Simulation summary

Compound  Space group  System  lab value  Theory  Remark  Result
pyrochlore Y₂Ti₂O₇  -  -  bulk modulus = 170.7 GPa (single crystal, resonant ultrasound spectroscopy)  RPBE  -  B_0 173 GPa
titanium indium carbide Ti₂InC  P6₃/mmc  -  -  MS2  without LO-TO splitting  top zone-centre optical mode 647 cm^-1
B2 TiNi  Pm-3m  -  TiNi (P21/m): volume = 13.64 Å³/atom (diffraction)  rVV10  -  V/N 14 A^3/atom
ZnAs  Pbca  -  -  r2SCAN+D3  -  enthalpy of formation -0.2 eV atom⁻¹
clausthalite (PbSe)  -  -  C44 = 16 GPa (cubic)  OFR2  -  elastic constant C33 141 GPa; elastic constant C44 17.9 GPa; elastic constant C66 17.9 GPa
cubic perovskite KNiF₃  -  -  -  HSE06+D3  -  enthalpy of formation -2.7 eV atom⁻¹
Tl₃AsSe₃  R3m  -  -  optB86b-vdW  -  enthalpy of formation -0.3 eV atom⁻¹
LiNiPO4  Pnma  -  -  r2SCAN+rVV10  in its own antiferromagnetic order  net magnetization 0.0 μ_B/atom
B31 NiSi  -  -  bulk modulus = 165 GPa (powder, 300 K, synchrotron X-ray diffraction in a diamond anvil cell)  r2SCANh  -  B_0 188 GPa
huntite-type YAl₃(BO₃)₄  -  -  C33 = 270.9 GPa (295 K, ultrasonic pulse-echo), C44 = 74.9 GPa (295 K, ultrasonic pulse-echo)  r2SCAN+D3  -  elastic constant C33 280 GPa; elastic constant C44 76.6 GPa; elastic constant C66 104 GPa
tremolite Ca₂Mg₅Si₈O₂₂(OH)₂  -  -  refractive index = 1.616 (tremolite, single crystal, at 589 nm, single listed index), size of the birefringence = 0.0265 (tremolite, single crystal)  BLYP  of the electrons alone, at long wavelengths  refractive index (RI) 1.64; birefringence 0.0362
KAg2PS4  I-42m  -  optical gap = 2.92 eV (at an unstated temperature, from a Tauc plot)  B3LYP  -  calculated electronic band gap 2.7 eV
cesium vanadium oxide CsVO₃  Pbcm  -  a = 5.393, b = 12.249, c = 5.786 Å (diffraction, on the paper's own axes)  rev-vdW-DF2  -  a-axis length 5.429 Å; unit-cell edge length b 12.173 Å; c lattice constant 5.802 Å
PbVO₂(SeO₃)F  Pbca  on the r2SCAN structure  -  an optimally tuned hybrid with spin-orbit coupling  -  calculated E_g (direct) 4.73 eV
titanium aluminum carbide Ti₃AlC₂  P6₃/mmc  -  bulk modulus = 156 GPa (MAX phase)  r2SCAN  -  B_0 168 GPa
C15 YFe2  Fd-3m  -  -  r2SCAN  -  V/N 17 A^3/atom